Formula & Symmetry & System & lab value & Method & Result \\
\hline
PdP$_{2}$ & C2/c, monoclinic & ε_[001] = -0.8%, uniaxial & unstrained PdP2 (C2/c): band gap = 0.65 eV & hybrid DFT (HSE06) & computed band gap 1.0 eV \\
AlGaSbBi & I212121 & - & - & DFT (LDA) & bulk modulus 51 GPa \\
Nb$_{2}$Mg$_{3}$O$_{8}$ & C2/m, monoclinic & ε_[001] = -1.5%, uniaxial & - & DFT (r2SCAN) & volume 12 Å³/atom \\
SrCsP & R$\bar{3}$m, rhombohedral & - & - & SOGGA & volume 38 Å³/atom \\
Mg5S4Se & R3m & - & - & HSE03 & lowest optical phonon at the zone centre (negative if imaginary) 45.08 cm⁻¹ \\
La$_{2}$O$_{2}$Se & I4/mmm, tetragonal & (001) biaxial strain, ε = +0.5% & - & DFT (r2SCAN) & lowest optical phonon at the zone centre (negative if imaginary) 69.02 cm⁻¹; mean lattice thermal conductivity at 300 K 7.706 W/(m K); lattice thermal conductivity across the c axis at 300 K 9.608 W/(m K); lattice thermal conductivity along the c axis at 300 K 3.901 W/(m K); mean lattice thermal conductivity at 300 K with a single isotope of each element 7.854 W/(m K) \\
LiIO$_{3}$ & P6$_{3}$, hexagonal & (0001) biaxial strain, ε = -0.8% & unstrained LiIO3 (P63): volume = 13.44 Å³/atom (diffraction) & SCAN+rVV10 & volume 13 Å³/atom \\
Rh$_{3}$W & P6$_{3}$/mmc, hexagonal & - & - & DFT (r2SCAN) & formation energy -0.3 eV/atom \\